Task: estimate the PBEsol+D3(BJ) result for ZnTe (-1% biaxial strain in the (110) plane).
Answer: CBM effective mass 0.10 m₀
Measurements on unstrained ZnTe (F-43m) find an electron mass of 0.13 m_e.

Task: estimate the DFT (PBEsol) result for β-Li3Sb (+1.6% uniaxial strain along [110], other dimensions held) (remark: doubtful).
Answer: CBM effective mass 0.37 m₀

Q: What does DFT (r2SCAN) give for cubic perovskite CsCdBr3?
A: The CBM effective mass is 0.19 m₀.

Task: estimate the DFT (PBE) result for 2H-ZnSe (at 2 GPa).
Answer: CBM effective mass 0.10 m₀
In experiments on ZnSe (F-43m) at ambient pressure, the electron mass is 0.14 m_e (298 K).